## CsKLaBiSe₄ [P2/m, monoclinic]
PET-OMat-S+D3(BJ) (machine-learned potential) results
ΔE_f: -1.3 eV atom⁻¹

## Ba₂SrHf₃O₉ [P4/mmm, tetragonal], at 1.5 GPa
r2SCAN meta-GGA results
computed min. direct gap: 4.482 eV

## ordered MgS₀.₂₅Se₀.₇₅ [Amm2, orthorhombic], (001) biaxial strain, ε_∥ = +3.6%, ε_⊥ = 0
mTASK results
electron effective mass m*: 0.30 m0

## C₆H₁₄N₂ [P2₁/c, monoclinic], under biaxial strain of +1.5% in the (001) plane
HSE06+D3 results
cell parameter a: 5.816 Å
unit-cell edge length b: 10.96 Å
lattice constant c: 5.409 Å
crystal density: 1.113 g/cm³
mean nearest-neighbour (NN) spacing: 1.128 Å
shortest C nearest-neighbour distance: 1.091 Å

## TaVSi₂As₂ [P4mm, tetragonal], under biaxial strain of +3.6% in the (110) plane
DFT (PBEsol) results
mean atomic volume: 16 Å^3/atom

## NbVN [P4/nmm, tetragonal]
RPA@r2SCAN results
ΔE_f: -0.9 eV atom⁻¹

## RbMnS₂ [I4̄m2, tetragonal]
HSE06 hybrid DFT results
remark: not the ground state
computed band gap: 0.0 eV

## diniobium pentoxide (Nb₂O₅) [P1̄, triclinic]
r2SCAN+D3(BJ) results
mean atomic volume: 13 Å^3/atom
lab value: Nb2O5 (C2/c): volume = 11.91 Å³/atom (diffraction)

## rutile tin(IV) oxide, sheared by +0.75% between the [110] and [001] axes
evGW@r2SCAN results
computed min. direct gap: 3.616 eV
lab value: unstrained SnO2 (P42/mnm): band gap = 3.5 eV (approximate)

## PdIn2F5 [P4/mmm], +1% biaxial strain in the (001) plane
DFT (PBEsol) results
remark: doubtful: the k-mesh, or the interpolation on it, may be too coarse
589 nm reflectivity: 5.361 %
n(589 nm): 1.592
extinction coefficient at 589 nm: 0.100

## LaZrNbO₆ [P3̄1c, trigonal], using the LaTiNbO₆ cell parameters
MS2 results
hole effective mass m_h* harmonically averaged over directions: 0.962 m0

## TaNb₂MoC₄ [P1, triclinic], atomic ordering with Cm symmetry
DFT-LDA results
computed band gap: 0.0 eV

## Sr₈Ir₄CoPd₃ [R3m, rhombohedral]
DFT (PBEsol) results
crystal density: 6.059 g/cm³
mean nearest-neighbour (NN) spacing: 2.764 Å
cell parameter a: 8.626 Å
lattice constant c: 23.58 Å
avg. NN distance at the Pd site (3 neighbors): 2.547 Å

## VNi5As [P4/mmm]
HSE06 hybrid DFT results
magnetic moment: 0.3 μB per atom

## YLu₂TaO₇ [Cmcm, orthorhombic]
DFT (PBEsol) results
mean atomic volume: 13 Å^3/atom

## AlBiS [C2/m]
r2SCAN+D3(BJ) results
remark: doubtful
cell parameter a: 12.32 Å

## Pb3ZnSe2Te2 [R-3m]
SevenNet-0 (machine-learned potential) results
ΔE_f: -0.4 eV atom⁻¹

## C₁₀H₁₂As₂O₄ [P1̄, triclinic]
HISS+SOC results
computed min. direct gap: 5.325 eV

## CsNbI5Cl [P1], on the lattice of RbNbI5Cl
HSE06 hybrid DFT results
computed band gap: 1.3 eV

## K₂ZrPoO₆ [P4/mmm, tetragonal], ordered, space group P4/mmm, 33% unlike pairs
PET-MAD-S 1.6 (machine-learned potential) results
energy per atom referenced to the Fm3̄m atomic arrangement: 97.11 meV/atom

## chalcopyrite silver gallium disulfide, ε_[100] = +2%, uniaxial
DFT (PBEsol) results
strain-induced change in total energy: 1.027 meV/atom
uniaxial stress (+ tensile, − compressive): 0.834 GPa

## Li₂HgSnS₂Te₂ [C2, monoclinic], sheared by +3.6% between the [010] and [001] axes
LC-ωPBE results
computed min. direct gap: 6.354 eV

## indium(II) sulfide (InS) [Pnnm, orthorhombic]
MACE-MPA-0 (machine-learned potential) results
mean atomic volume: 25 Å^3/atom
lab value: volume = 23.29 Å³/atom (diffraction)

## NbW₂MoSe₈ [P3m1, trigonal]
MS0 results
computed band gap: 0.0 eV

## SnZrO₃ [Amm2, orthorhombic], under biaxial strain of +1% in the (010) plane
r2SCAN meta-GGA results
electron effective mass m*: 0.38 m0

## orthorhombic potassium metaaluminate, under biaxial strain of +1.6% in the (001) plane
DD-r2SCANH results
computed min. direct gap: 8.050 eV

## AgSc2AsSe2 [I-4m2]
r2SCANh results
computed band gap: 1.9 eV

## WAlO₄ [C2/m, monoclinic]
v2-sregTM results
remark: doubtful
electron effective mass m*: 3.53 m0

## LuNiSi [I41md], on the lattice of CeNiSi
MACE-MPA-0 (machine-learned potential) results
bulk modulus: 70 GPa

## 9R-zinc monosulfide
HISS results
mean atomic volume: 20 Å^3/atom
lab value: ZnS (P63mc): volume = 19.81 Å³/atom (diffraction)

## Cu2ZnPbS4 [Ama2]
SCAN+rVV10 results
density of states within about 0.4 eV of the Fermi energy: 0.367 states/eV per atom

## iodotrifluoromethane (CIF₃) [Cmc2₁, orthorhombic]
BEEF-vdW results
ΔE_f: -1.3 eV atom⁻¹